## BaCu₄As₂ (space group R3̄m, No. 166), (112̄6) surface
r2SCAN+rVV10 results
work function Φ: 3.6 eV

## Mn₃Ir₅ (space group Cmmm, No. 65)
Meep, on r2SCAN results
wire-grid polarizer extinction ratio at 365 nm: 37.2 dB
transmission of the wire grid at 365 nm: 72 %

## Ga₂AlN₃ (space group Imm2, No. 44)
a calculation of effective masses (r2SCAN on HSE06's structure, without spin-orbit coupling) results
energy separation between the CBM and the opposite-spin conduction band edge: 0.00 eV
CB to CB+1 separation ΔE at the CBM k-point: 3.41 eV
smallest separation ΔE_min to the next band for near-edge hole states: 0.00 eV
lowest hole effective mass in any crystal direction: 0.59 m₀
hole effective mass in the heaviest direction: 2.28 m₀
energy separation between the VBM and the opposite-spin valence band edge: 0.00 eV

## La₂YIr (space group Pnma, No. 62)
DFT-PBEsol results
volumetric mass density: 8.14 g/cm^3
ΔE vs. competing phases: 30 meV per atom
density of states at the Fermi level: 1.17 per eV per atom

## Lu₂SiO₅ (space group P2₁/c, No. 14), (100) surface
DFT-r2SCAN results
E_surf: 0.8 J/m^2

## GaGeO3 (space group P-31m)
DFT-r2SCAN results
high-frequency dielectric constant ε_∞: 3.73
frequency of the lowest Γ-point optical mode: 143 cm⁻¹
highest phonon frequency at Γ with the non-analytical term correction: 788 cm⁻¹

## Zn₅TeSe₄ (space group I4̄m2, No. 119)
r2SCANh results
theoretical min. direct gap: 2.15 eV
theoretical band gap with SOC: 1.93 eV
volumetric mass density: 5.37 g/cm^3
ΔE vs. competing phases: 15 meV per atom

## LaTiOSe2 (space group C2/m)
DFT-r2SCAN results
volumetric mass density: 6.04 g/cm^3
ΔE vs. competing phases: 18 meV per atom
energy of cohesion: 5.74 eV per atom

## La₂(CN₂)₃ (space group R3̄c, No. 167)
DFT-HSE06 results
theoretical energy band gap: 4.9 eV

## Rh₂Se₃ (space group Pbcn, No. 60)
r2SCAN+rVV10, from the Fermi surface results
⟨ω_p⟩: 0.62 eV

## Dy₅Mg₂ (space group I4/mmm, No. 139)
DFT-PBEsol results
compression modulus: 43 GPa

## Cd₄ZnTe₅ (space group R3m, No. 160)
r2SCAN+rVV10 results
volumetric mass density: 5.75 g/cm^3
ΔE vs. competing phases: 13 meV per atom
energy of cohesion: 2.44 eV per atom

## Ga3AlN4 (space group Pm)
r2SCAN with independent particles and G0W0's gap results
reciprocal dispersive power: 34.4
spread of the absorption onset energy E_onset between polarisations: 0.07 eV
ion-clamped dielectric constant within the independent-particle approximation (IPA): 4.52
photovoltaic efficiency limit for an absorber thickness of 500 nm: 0.0 %
absorption coefficient at 589 nm: 0.00 per μm

## ScHf₃N₄ (space group Pm3̄m, No. 221)
r2SCAN, from the Fermi surface results
⟨ω_p⟩: 8.02 eV

## La2W3O12 (space group C2/c)
DFT-r2SCAN results
shear modulus G: 30 GPa
Young's modulus E: 78 GPa

## Ti₃GeO₈ (space group Immm, No. 71)
r2SCAN+rVV10 results
average volume per atom: 10 Å^3/atom

## NaMn₃(CO₃)₄ (space group P1̄, No. 2)
r2SCAN+U results
heat of formation: -1.8 eV per atom

## In₂TiO₅ (space group Pnma, No. 62)
r2SCANh results
magnetization M: 0.0 μ_B/atom

## Zr₈O₃N (space group C2/m, No. 12), (201) surface
DFT-r2SCAN results
E_surf: 1.6 J/m^2

## Na2PbO3 (space group C2/c), temperature: 300
Boltzmann equation in r2SCAN results
isotropic average of the lattice thermal conductivity tensor at 300 K (Boltzmann transport, r2SCAN meta-GGA): 3.40 W/(m·K)
lattice thermal conductivity along the least conductive direction at 300 K (r2SCAN): 2.79 W/(m·K)
κ_L,max/κ_L,min at 300 K (r2SCAN, BTE): 1.49
mean fractional phonon linewidth at T = 300 K from r²SCAN Boltzmann transport calculations: 3.90 %
coherence fraction κ_C/(κ_P + κ_C) at 300 K from r2SCAN BTE calculations: 11.05 %

## WFeSi (space group F4̄3m, No. 216)
strained cells' levels (r2SCAN, without spin-orbit coupling) results
deformation potential constant E_1 for electrons: 2.3 eV

## CdI2-type SiS₂ (space group P3̄m1, No. 164)
DFT-r2SCAN results
electron-phonon coupling strength calculated with r2SCAN for 0.1 added electrons per atom: 0.37
logarithmic moment ω_log of the r2SCAN Eliashberg spectral function at a doping level of 0.1 e⁻/atom: 27.5 meV
superconducting critical temperature T_c at an electron doping of 0.1 per atom (anisotropic theory, r2SCAN): 0.8 K
SC transition temperature (r2SCAN, electron-doped, 0.1 e⁻/atom): 0.7 K

## KAg₂SbS₄ (space group I222, No. 23), no spin
DFT-r2SCAN results
average volume per atom: 26 Å^3/atom
observed: KAg2SbS4 (I-42m): volume 25.01 Å³/atom (diffraction)

## Ta₃NbC (space group C2/m, No. 12)
DFT-r2SCAN results
spectral width of the hyperbolic region: 0.00 eV
C* (CIE L*C*h): 2
CIELAB lightness: 78.5
a*: 1
CIELAB b*: 2
smallest principal value of ħω_p: 3.19 eV

## RbLuZnSe3 (space group Cmcm), (011) surface
DFT-r2SCAN results
E_surf: 0.4 J/m^2

## AgZnInTe₃ (space group Cm, No. 8)
DFT-r2SCAN results
volumetric mass density: 5.77 g/cm^3
ΔE vs. competing phases: 15 meV per atom
energy of cohesion: 2.68 eV per atom

## Cu₂HgGeTeS₃ (space group Cm, No. 8)
DFT-HSE06 results
theoretical min. direct gap: 0.91 eV
volumetric mass density: 5.84 g/cm^3
ΔE vs. competing phases: 61 meV per atom

## Mg2NiTa2O8 (space group C2/c), (100) surface
DFT-r2SCAN results
E_surf: 1.1 J/m^2

## TbFe₆Al₆ (space group Immm, No. 71)
DFT-r2SCAN results
average volume per atom: 14 Å^3/atom

## ZrTa₂C₃ (space group P3̄m1, No. 164)
DFT-r2SCAN results
volumetric mass density: 11.58 g/cm^3
ΔE vs. competing phases: -1 meV per atom
density of states at the Fermi level: 0.26 per eV per atom

## Y₅SiS₄ (space group I4/m, No. 87)
DFT-r2SCAN results
volumetric mass density: 4.53 g/cm^3
ΔE vs. competing phases: 0 meV per atom
energy of cohesion: 5.76 eV per atom
density of states at the Fermi level: 0.34 per eV per atom

## MgVO₃ (space group Cmcm, No. 63)
HSE06, on the structure from r2SCAN+U results
high-frequency dielectric constant ε_∞: 2.99